r2SCAN+D3(BJ) run on C₂N₂ (#61), at a pressure of 1 GPa (remark: without LO-TO splitting) finished: ω_max(Γ) = 2405 cm⁻¹ [expt.: C2N2 (Pbca) at ambient pressure: highest zone-centre phonon = 2340 cm⁻¹ (20 K, Raman spectroscopy)]